DFT results

Crystal & Symmetry & Case & Method & Remark & Result & experiment \\
\hline
Mg3NTe2 & P21/m & - & r2SCAN+rVV10 & - & mass per unit volume 4.14 g/cc; energy above the lowest-energy combination of other phases 96 meV per atom; crystal binding energy relative to isolated atoms 3.40 eV/atom; DOS at EF 0.02 per eV per atom & - \\
SmAgUO5 & P21/c & - & r2SCAN+rVV10 & 4f moments left out & total magnetic moment per atom 0.00 μ_B/atom & - \\
scandium nickel carbide (Sc3NiC4) & Immm, #71 & (001) facet, no spin & r2SCAN & - & surface formation energy 1.93 J/m² & - \\
TiRuTeO7 & P-1 & - & r2SCAN+rVV10 & - & mass per unit volume 5.98 g/cc; energy above the lowest-energy combination of other phases 8 meV per atom; crystal binding energy relative to isolated atoms 5.19 eV/atom & - \\
Mn2Ir3B2 & Cmmm & - & r2SCAN & - & total magnetic moment per atom 0.00 μ_B/atom & - \\
manganese cobalt boride (MnCo2B2) & Cmmm, #65 & (111) facet & r2SCAN & - & WF 4.91 eV & - \\
ordered Rb0.5Li0.5Cl & P3121, #152 & - & PBE0 & - & span of the voltage stability range referenced to Li 3.91 V & - \\
Mg13Rh(CN2)14 & P-3m1 & j: 0.1, double counting: fixed, bands: pbesol, kelvin: 600 & PBEsol+DMFT at 600 K with J = 0.1 eV and a fixed double counting, paramagnetic & - & paramagnetic DMFT band gap 0.0 eV; effective mass enhancement from dynamical mean-field theory 1.78; DMFT electronic specific heat coefficient per formula unit 36.2 mJ/(mol K²); maximum single-axis long-lived local moment of the paramagnetic phase from DMFT 0.44 μ_B; largest equal-time local moment along one axis in DMFT 1.12 μ_B & - \\
TiMn2Rh & I4/mmm & - & r2SCAN & - & formation energy per atom -0.36 eV/atom & - \\
Co2MnSiO6 & P-1, #2 & - & r2SCAN+U & the magnetic order is undecided & total magnetic moment per atom 0.00 μ_B/atom & - \\
Cu-Sn compound Cu6Sn & P312, #149 & - & r2SCAN & - & total magnetic moment per atom 0.00 μ_B/atom & - \\
SmAlSF4 & Cmcm & - & r2SCAN+rVV10 & - & mass per unit volume 4.81 g/cc; energy above the lowest-energy combination of other phases 114 meV per atom & - \\
Dy2PdGeO6 & C2/c, #15 & - & r2SCAN & - & average volume per atom 13.3 Å3/atom & - \\
TiNi5Ge & I4/mmm & - & r2SCAN & - & mass per unit volume 8.59 g/cc; energy above the lowest-energy combination of other phases 19 meV per atom; crystal binding energy relative to isolated atoms 4.92 eV/atom; DOS at EF 0.40 per eV per atom & - \\
ordered Li2Mg0.5Zn0.5O2 & I-42m, #121 & - & r2SCAN & - & formation energy per atom -2.01 eV/atom & - \\
barium bismuth gallium oxide (Ba2BiGaO5) & P21, #4 & - & r2SCAN+U & - & mass per unit volume 6.92 g/cc & - \\
Nb-Fe-Sn compound NbFeSn4 & P4/nbm, #125 & - & r2SCAN & - & total magnetic moment per atom 0.00 μ_B/atom & - \\
V-Ni-Bi compound VNi2Bi & P63/mmc, #194 & - & r2SCAN & - & G-modulus 35 GPa; Young's modulus 97 GPa & - \\
CaMn(PO4)2 & C2/m & - & r2SCAN+U & - & average volume per atom 11.6 Å3/atom & - \\
bismuth oxide (Bi2O3) & P-421c, #114 & - & r2SCAN & - & average volume per atom 17.4 Å3/atom & volume 16.88 Å³/atom (diffraction) \\
Mo-Cu compound MoCu6 & P21/m, #11 & no spin & r2SCAN & - & mass per unit volume 9.30 g/cc; crystal binding energy relative to isolated atoms 4.10 eV/atom; DOS at EF 0.35 per eV per atom & - \\
AgCo2O4 & C2/m & - & r2SCAN+U & - & total magnetic moment per atom 0.14 μ_B/atom & - \\
uranium rhenium oxide (UReO6) & P21/c, #14 & - & r2SCAN+rVV10 & - & largest site-resolved magnetic moment 0.72 μ_B; Js 0.00 T; energy change from FM to the most stable non-FM ordering -3 meV per magnetic atom & - \\
Nb-Fe-Ru compound Nb8Fe15Ru & R-3m, #166 & - & r2SCAN & - & K0 180 GPa & - \\